Simulation summary

Compound  Space group  Case  experimental value  Theory  Remark  Result
HgCd4SeTe4  #160  -  -  GGA-PBEsol  doubtful: two programs disagree under PBEsol  c-axis component of the lattice thermal conductivity tensor at 300 K 1.497 W m⁻¹ K⁻¹
Ba2MnTeO6  Fm-3m  +1.5% biaxial strain in the (001) plane  -  MACE-MPA-0 (machine-learned potential)  not the ground state  lowest Γ-point phonon frequency excluding acoustic modes (imaginary reported as negative) 87.85 cm⁻¹
Zr3S5Te  P31m  -  -  vdW-DF3-opt1  -  electron effective mass m* 0.54 m_0
CaGeF6  #148  -  -  r²SCAN  -  incompressibility 12 GPa
Zr3Al  Pmmn  -  Zr3Al (Pm-3m): density 5.971 g/cm³ (X-ray density)  r²SCAN  -  ρ 5.875 g/cm^3; mean nearest-neighbour distance 3.014 Å; cell parameter a 5.079 Å; lattice parameter b 6.040 Å; unit-cell parameter c 5.540 Å; average distance from the Al site to its 12 nearest neighbors 3.097 Å
Pb2SeTe  #156  pressure: 0.5 GPa  -  HISS  -  cell volume per atom 38.6 Å³/atom
Ca2Cu2PAs  P-6m2  +1.6% uniaxial strain along [1-100]  -  MACE-MPA-0 (machine-learned potential)  without LO-TO splitting  ω_max(Γ) 243 cm⁻¹
SrBa2Si6  #148  -  -  WC  -  calculated bandgap 0.00 eV
quaternary Heusler CoFeCrGe  -  -  saturation moment per atom 0.75 μB (polycrystal, 5 K, M(H) in a PPMS)  GGA-PBEsol  -  net spin moment 0.75 μB/atom
Hg2Pb4Se5Te  #164  -  -  GGA-PBEsol  without LO-TO splitting  ω_max(Γ) 148 cm⁻¹
B2 FeSi  -  +1% isotropic strain within the (110) plane  unstrained FeSi (P213): band gap 0.04 eV (approximate value, correlation-induced gap)  TPSS  -  calculated bandgap 0.00 eV
ε-SnCu3  #59  +1.6% isotropic strain within the (001) plane  -  r²SCAN  -  distance from tin to the furthest atom in its first coordination sphere 2.787 Å; strain perpendicular to the (001) plane -2.167 %
ZrHf4S6Se4  #156  -  -  BEEF-vdW  -  electron effective mass m* 0.65 m_0
chalcopyrite SnZnAs2  #122  -0.5% isotropic strain within the (001) plane  -  r²SCAN  without LO-TO splitting  ω_max(Γ) 239 cm⁻¹
Al2InSc4N7  #160  -  -  r²SCAN  -  formation enthalpy -1.56 eV atom⁻¹
Y2SbTe  #123  -  -  r²SCAN  without LO-TO splitting  ω_max(Γ) 174 cm⁻¹
MoCu  Pmma  -  -  MACE-MPA-0 (machine-learned potential)  without LO-TO splitting  ω_max(Γ) 207 cm⁻¹
SrLi2S2  #164  lattice fixed to that of Li2SrSe2  -  evGW0@PBEsol  -  calculated bandgap 4.92 eV
InIrFeHf  #216  -  -  HISS  doubtful  calculated lowest direct bandgap 1.345 eV
ZnCr2  #139  -  -  GGA-PBEsol  not the ground state; doubtful; without LO-TO splitting  ω_max(Γ) 303 cm⁻¹
chalcopyrite MgSiP2  #122  +2% [110] uniaxial strain  unstrained MgSiP2 (chalcopyrite, I-42d): band gap 2.34 eV (UV-vis-NIR transmittance)  r2SCAN+D3(BJ)  -  calculated bandgap 1.52 eV
MnFe5Al3  Fmm2  -  -  GGA-PBEsol  doubtful  net spin moment 0.16 μB/atom
Fe7Co2  #162  -  -  PET-OMat-S (machine-learned potential)  without LO-TO splitting  ω_max(Γ) 244 cm⁻¹
ZnMg2As2  #156  -  -  vdW-DF-cx  -  cell volume per atom 20.3 Å³/atom